Benchmark for C2H12Fe2N2O10P2 (P21/c)

Volume. Experiment gives 8.52 Å³/atom (293 K, diffraction). Calculations give 8.4 Å³/atom with r2SCAN+U+rVV10.